Formula  Space group  Case  Method  Remark  Result  experimental value
Ga3PAs2  P3m1, no. 156  neutral phosphorus-site vacancy, 24-atom cell, chemical potentials of the pure elements  MACE-MPA-0 (machine-learned potential)  -  formation energy 2.63 eV  -
ordered PbTe0.75Se0.25  Pm-3m, no. 221  -  GFN1-xTB (tight binding)  doubtful: the cell and its end members may not have kept one structure  E_mix (ref. PbSe and PbTe, both Fm-3m) 36.80 meV per atom  -
rhombohedral Al4C3  R-3m, no. 166  neutral carbon-site vacancy (5-fold site), 49-atom supercell at +1.5% (0001) epitaxial strain  DFT (LDA)  -  calculated largest energy gap near the Fermi level 1.312 eV; calculated E_gap (HOMO-LUMO) 0.000 eV  undoped Al4C3 (R-3m): band gap = 2.0 eV (approximate value)
FeCo (110) surface  Pm-3m, no. 221  slab thickness = 5.9 Å  DFT-PBEsol  -  net spin moment 2.22 Bohr magnetons per atom  -
BaAg2S2 (11-20) surface  P-3m1, no. 164  slab thickness = 6.6 Å  DFT-PBE  -  conduction band minimum below the vacuum level 2.86 eV  -
Bi3SbSeTe5 (010) surface  Cm, no. 8  slab thickness = 8.6 Å  optB88-vdW  -  ionization energy 4.88 eV  -
ordered In0.5Al0.5P0.5Sb0.5  P3m1, no. 156  neutral antimony-site vacancy, 36-atom cell, chemical potentials of the pure elements  DFT-PBEsol  doubtful  formation energy 2.75 eV  -
Ge2SiCN4O2  P1, no. 1  -  DFT-r2SCAN  doubtful: it includes the strain energy of another functional's geometry  heat of formation -0.73 eV/atom  -
Mg3ZnO4  C2/m  Au substituting for Zn, 1 in 4  DFT-r2SCAN  -  total magnetic moment per cell 1 Bohr magnetons; largest local magnetic moment (spin contribution) 0.510 Bohr magnetons  -
cotunnite-type SrH2 (001) surface  Pnma, no. 62  slab thickness = 10.8 Å  DFT-r2SCAN  -  E_surf 0.61 J/m²  -
Ge5Sn  P2/m, no. 10  -  DFT-PBEsol  -  electronic density of states near the Fermi level (within about 0.4 eV) 0.076 states/eV per atom  -
ordered Hf0.5Ti0.5S2  Pc, no. 7  -  PET-OMat-S (machine-learned potential)  -  heat of formation -1.25 eV/atom  -
TiGeSi  F222, no. 22  gallium substituting for germanium, 1 of 12 replaced  DFT (LDA)  -  electronic density of states near the Fermi level (within about 0.4 eV) 0.399 states/eV per atom  -
ordered Cs3OI0.5Cl0.5 (11-20) surface  P-6m2, no. 187  slab thickness = 12.2 Å  MACE-MPA-0 (machine-learned potential)  -  E_surf 0.08 J/m²  -
AgCrTe2  P-3m1  -  AM05  -  net spin moment 0.77 Bohr magnetons per atom  -
Sn2Ge2Se5S3  -  sheet  PBE+D3+SOC  doubtful  ionization energy 6.01 eV  -
brucite (H2MgO2)  -  -  MACE-MPA-0+D3(BJ) (machine-learned potential)  -  c44 33.72 GPa; Poisson's ratio (Voigt–Reuss–Hill average) 0.210  C44 = 21.7 GPa (brucite, trigonal, single crystal, 300 K, Brillouin scattering)
Hf2TiSe6  R-3, no. 148  -  PBE+D3(BJ)  -  unit cell dimension a 6.314 Å; c-axis lattice parameter 18.00 Å; density 7.042 g/cm^3; average nearest-neighbour interatomic distance 2.596 Å; avg. interlayer spacing 6.002 Å  -
Ga5AlN6 (10-10) surface  P31m, no. 157  slab thickness = 4.8 Å  DFT-PBE  -  conduction band minimum below the vacuum level 4.25 eV  -
ordered Mg0.25Zn0.25Cd0.5O  Amm2, no. 38  -  DFT-PBEsol  -  harmonic average of the effective mass of holes over crystal directions 0.357 m_0; Voigt–Reuss–Hill shear modulus 22.66 GPa; VRH-averaged elastic modulus E 63.55 GPa; max. Γ phonon freq. (computed cell) 566.6 cm⁻¹; E_mix (ref. MgZn3O4 and MgCd3O4, both Amm2) 0.370 meV per atom; Poisson's ratio (Voigt–Reuss–Hill average) 0.402  -
CoTiO3  R-3  (0001) surface, 4.7 Å film  PBEsol+U  doubtful: it includes the strain energy of another functional's geometry  E_surf 1.28 J/m²  -
In3P2As  Imm2  (010) surface, 18.9 Å film  PW91  doubtful: it includes the strain energy of another functional's geometry  E_surf 0.63 J/m²  -
hcp Cu (11-20) surface  -  slab thickness = 5.1 Å  DFT-PBEsol  doubtful: it includes the strain energy of another functional's geometry  E_surf 2.15 J/m²  Cu (Fm-3m): mean surface energy = 1.72 J/m² (polycrystal)
CoNiB (010) surface  Ima2, no. 46  slab thickness = 9.9 Å  DFT-PBE  -  E_surf 2.72 J/m²  -
WCr2P3 (11-20) surface  P-6m2, no. 187  slab thickness = 4.7 Å  DFT-PBE  doubtful  electronic density of states near the Fermi level (within about 0.2 eV) 0.552 states/eV per atom  -
BaFe2PAs  I4mm  (100) surface, 5.8 Å film  WC  doubtful  electronic density of states near the Fermi level (within about 0.2 eV) 1.326 states/eV per atom  -
MoRu (11-20) surface  P-6m2, no. 187  slab thickness = 6.8 Å  DFT-PBEsol  -  E_surf 3.04 J/m²  -
ordered CdSe0.75Te0.25  Cm, no. 8  sulfur substituting for selenium (site 2 of 3), 1 of 12 replaced  SevenNet-0 (machine-learned potential)  -  substitutional energy 0.04 eV  -
ordered W0.5Mo0.5Te2  Cm, no. 8  nanosheet, number of layers: 2  vdW-DF-cx  doubtful  ionization energy 4.77 eV  -
MoN (11-20) surface  P63/mmc, no. 194  slab thickness = 7.0 Å  DFT (LDA)  -  average nearest-neighbour interatomic distance 2.074 Å; film thickness t from the outermost nuclear positions 5.500 Å; shortest interatomic distance 2.018 Å  -
Fe6Co4NiPt  C2/m, no. 12  -  DFT-r2SCAN  -  net spin moment 2.24 Bohr magnetons per atom  -
ordered Sc0.5Al0.5N (110) surface  P4/mmm, no. 123  slab thickness = 6.5 Å  DFT-PBE  -  conduction band minimum below the vacuum level 2.43 eV  -